Computed values

bismuth tetroxide (BiO2) (C2/c) / r2SCAN meta-GGA / V/N 14.3 Å^3/atom [expt.: BiO2 (P21/m): volume 23.80 Å³/atom (298 K, diffraction)]
AgBaS3Y (Cmcm) / r2SCAN+rVV10 / incompressibility 58 GPa
iron monosilicide (FeSi) (P6/mmm) / r2SCAN meta-GGA / incompressibility 153 GPa [expt.: FeSi (B20, P213): bulk modulus 176 GPa (single crystal, single-crystal X-ray diffraction)]
B6Ti5 (Cmmm) / r2SCAN meta-GGA / mass per unit volume 4.59 g/cm³ / E_compound − E_competing phases 3 meV atom⁻¹ / E_coh 6.46 eV atom⁻¹ / Fermi-level density of states 0.36 per eV per atom
Ag3Ca5Pd24 (Cmm2), (310) face, alternative termination / r2SCAN meta-GGA / specific surface energy 1.30 J/m2
Rb6PbBr8 (R-3) / r2SCAN+rVV10 / shear elastic modulus 6 GPa / E 17 GPa
MoO10TiV2 (P2_1) / r2SCAN+U / heat of formation -2.40 eV atom⁻¹
Co16Fe10Ga13NbNi8 (Pmm2), (001) face / r2SCAN meta-GGA (remark: on the NbNi4Ga3 side of (001), N next to Nb, H to Nb and Ni) / r²SCAN barrier height ΔE‡ for dissociating adsorbed NH3 0.97 eV / E_TS(NH3 dissociation, r²SCAN) -0.32 eV
ordered Ga0.25Al0.75Sb (P-43m) / r2SCAN+rVV10 / incompressibility 57 GPa
Mo12NbO48SbZr4 (P31m) / HSE06 hybrid DFT / theoretical electronic band gap 2.61 eV
Au8O32RuV7 (Cmm2) / r2SCAN+U+rVV10 / V/N 12.7 Å^3/atom
Cu3O4Sr (Cmmm) / r2SCAN+U / mass per unit volume 5.34 g/cm³ / E_compound − E_competing phases 24 meV atom⁻¹